DFT-r2SCAN gives Cs4RhO4 [I4/m] (remark: not the ground state) a cell volume per atom of 25 Å3/atom.
DFT-HSE06 predicts that LiSr4B3N6 [Im-3m] has a cell volume per atom of 15 Å3/atom. As measured, it has a volume of 14.80 Å³/atom (diffraction).
optB88-vdW predicts that the neutral point defect Vac_Pt (site 2 of 3) in Ba2Pt4NiGe3 [P-4m2] (30-atom supercell) has an electronic DOS in a window of about ±0.4 eV centered on the Fermi energy of 0.753 states/eV per atom.
DFT (LDA) predicts that La3Fe2B2N3 [I4/mmm] has a magnetic moment per atom of 0.3 μ_B/atom.
DFT-PBEsol predicts that the point defect W_Sn in L12 Pd3Sn (substituted fraction x = 1/8) has a ΔE_sub of 2.0 eV.
DFT-PBEsol predicts that the point defect Si_Ti in titanium nitride (TiN) (substituted fraction x = 1/27) has an electronic DOS in a window of about ±0.4 eV centered on the Fermi energy of 0.385 states/eV per atom.
vdW-DF gives the point defect Cs_Rb (site 2 of 2) in Rb2Po3 [Cc] (substituted fraction x = 1/12) (remark: doubtful: it includes the strain energy of another functional's geometry) a ΔE_sub of -0.2 eV.
DFT-HSE06 predicts that Ba2ThS6 [P4_2/nmc] has a cell volume per atom of 27 Å3/atom. In experiments on Ba2ThS6 (P42/nmc), the volume is 26.68 Å³/atom (100 K, diffraction).
MACE-MPA-0 (machine-learned potential) gives Au2CuAg5 [I4/mmm] a polycrystalline shear wave velocity of 1.558 km/s and an elastic Debye temperature θ_D of 202.0 K.
r²SCAN+D4 predicts that the neutral point defect Ga_As (site 7 of 8) in ordered Ga0.25Al0.75As [P3m1] (64-atom supercell) (remark: doubtful) has a total spin moment m_s of the cell of 0.208 Bohr magnetons and a largest single-site spin moment (m_max) of 0.035 Bohr magnetons.
DFT-PBEsol gives Ti6CSb2(111) [Fm-3m] (slab thickness = 4.8 Å) a surface energy σ of 1.6 J/m2.
N12 gives the point defect Au_Fe in FeNi5 [Amm2] (substituted fraction x = 1/6) an electronic DOS in a window of about ±0.4 eV centered on the Fermi energy of 1.329 states/eV per atom, a spin polarization around the Fermi energy of -58.19 %, a total spin moment m_s of the cell of 29.72 Bohr magnetons and a largest single-site spin moment (m_max) of 2.626 Bohr magnetons.